We ran r²SCAN on PtHg₄Cu₃ (Pmmm, #47) and found that its average volume per atom is 16.6 Å3/atom.

Experiment gives unstrained SiSe2 (Ibam) a volume of 28.28 Å³/atom (diffraction). When orthorhombic silicon diselenide (-3% (001) biaxial strain) is calculated with MACE-MPA-0+D3(BJ) (machine-learned potential), the average volume per atom is 27.0 Å3/atom.

When Ta₂WGe₂ (P4/mbm, #127) (-3% (001) biaxial strain) is calculated with r²SCAN, the cell length a is 6.484 angstrom, the cell parameter along the c axis is 3.720 angstrom, the mass per unit volume is 14.67 g/cm³, the mean nearest-neighbor separation is 2.542 angstrom, the minimum distance from W to its nearest neighbors is 2.520 angstrom and the maximum distance from W to its first-shell neighbors is 2.520 angstrom.

When InMoN2 (R-3m) is calculated with r²SCAN, the electronic DOS in a window of about ±0.2 eV centered on the Fermi energy is 0.583 states/eV per atom and the ⟨vF⟩ is 3.894 10⁵ m/s.

We ran PBEsol+SOC on AuBiOS (Cmme, #67) and found that its computed E_gap is 0.00 eV.

When V3W3Sb2 (R32) is calculated with SevenNet-l3i5 (machine-learned potential), the bulk modulus is 211 GPa.

When NbMoN₂ (P6̄m2, #187) is calculated with GGA-PBEsol, the elastic constant C13 is 214.9 GPa, the elastic constant C33 is 759.9 GPa, the elastic constant C44 is 171.2 GPa, the ν (Hill average) is 0.263, the polycrystalline P-wave velocity is 8.439 km s⁻¹ and the transverse sound velocity vt of the polycrystalline aggregate is 4.788 km s⁻¹.

When YSc3O6 (R-3) is calculated with r²SCAN (remark: doubtful: two programs disagree under PBEsol), the Im(ñ) at 193 nm is 1.109.

We ran LDA on HgInGa₄S₈ (P4̄2m, #111) (lattice parameters set to HgInGa₄Se₈ values) and found that its computed E_gap is 0.00 eV.

When IrIn2 (Fm-3m) is calculated with BEEF-vdW, the bulk modulus is 97 GPa.

We ran SevenNet-l3i5 (machine-learned potential) on Ir₃Al (I4/mcm, #140) (under 15 GPa pressure) and found that its average volume per atom is 13.6 Å3/atom.

We ran rev-vdW-DF2 on ZrSn2Se6 (P-3m1) and found that its ΔEf is -0.68 eV atom⁻¹.

When Bi₆O₈Se (R3̄, #148) (lattice parameters set to Bi₆O₈S values) is calculated with HSE, the photon energy at which the absorption coefficient reaches 10 μm⁻¹ is 3.289 eV, the reflectance R at λ = 589 nm is 21.49 %, the index of refraction n for 589 nm light is 2.728, the Im(ñ) at 589 nm is 0.000, the index of refraction n for 193 nm light is 1.999 and the Im(ñ) at 193 nm is 1.700.

When Hf2Zr4CoSn2 (Amm2) is calculated with r²SCAN, the ΔEf is -0.41 eV atom⁻¹.

When W₃MoCu₂Al₁₀ (P4/mmm, #123) (+0.5% (001) biaxial strain) is calculated with PBEsol+DMFT, the max. long-lived d moment (PM state) is 0.104 μ_B, the maximum short-time (τ = 0) d-shell moment is 1.685 μ_B and the quasi-particle mass in units of the bare band mass is 1.028.

We ran WC on Hg₂Cd₃Se₃Te₂ (R3m, #160) (remark: doubtful: it includes the strain energy of another functional's geometry) and found that its ΔEf is -0.34 eV atom⁻¹.